Formula; Space group; Case; Method; Calculated VBM–CBM gap [eV]; observed
InAl2AsSb2(100); I-4m2; 8.6 Å slab; HSE06@PBE; 1.18; -
Ba2GeSi; -; (010) film, about 8 Å thick (on the ordered crystal's own axes), with Sb for the outermost Si; PBEsol; 0.00; -
W4SSe7; Cm; -; HSE06@PBE; 1.43; -
MnNi2(110); I4/mmm; 5.6 Å slab; PBE; 0.00; -
PbGeSSe(110); Pmn21; 7.6 Å slab; HSE06@PBE; 1.05; -
Ta2NbSi6; C222; (001) surface, 19.7 Å film; WC; 0.00; -
B20 MnSi; -; -; RPBE; 0.00; band gap 0 eV (a metal, no gap)
PtNiSi2(010); Pmc21; 17.4 Å slab; LDA; 0.00; -
CuNbO3(100); C2/m; 5.1 Å slab; HSE06; 3.10; bulk CuNbO3 (phase not stated): band gap 2.0 eV (approximate)
α-cristobalite GeO2(001); -; 7.2 Å slab; PBE0@PBE; 4.83; bulk GeO2 (rutile, P42/mnm): band gap 4.68 eV
Li2TaNbO6(11-20); R-3; 5.2 Å slab; PBE0@PBE; 6.06; -
MgZnSSe; Cm; -; SCAN; 2.13; -
ilmenite AgBiO3; -; -; HSEsol; 0.00; optical gap 0.8 eV (diffuse reflectance)
AlN(110); F-43m; 10.9 Å slab; WC; 2.58; bulk AlN (zincblende, F-43m): band gap 5.34 eV
TiO2(11-20); P6222; 9.5 Å slab; r²SCAN+D3(BJ)-ATM; 3.40; bulk TiO2 (anatase, I41/amd): band gap 3.2 eV
YScInN3; I4mm; -; PBEsol; 0.57; -
Ni3In2Bi2(010); C2/m; 10.4 Å slab; r²SCAN; 0.00; -
delta-TiN(001); -; 14.9 Å slab; rev-vdW-DF2; 0.00; bulk TiN (rock-salt (B1), Fm-3m): band gap 0 eV (a metal, no gap)
K3AuO; Pm-3m; -; PBEsol; 0.48; -
GaAlN2; P3m1; (11-20) surface, 4.7 Å film; LDA; 1.62; -
Ag2In5; C2/m; -; PBEsol; 0.00; -
Be3La2As2P2; Amm2; -; SCAN; 0.00; -
Ga4TeSeS2; Cm; two-dimensional (2D) nanosheet, 2-layer; PBEsol+D3(BJ); 1.09; -
wurtzite SiC(11-20); -; H-terminated 7.7 Å slab; BLYP+D3; 3.38; bulk SiC (2H, P63mc): band gap 3.3 eV (298 K, indirect, approximate)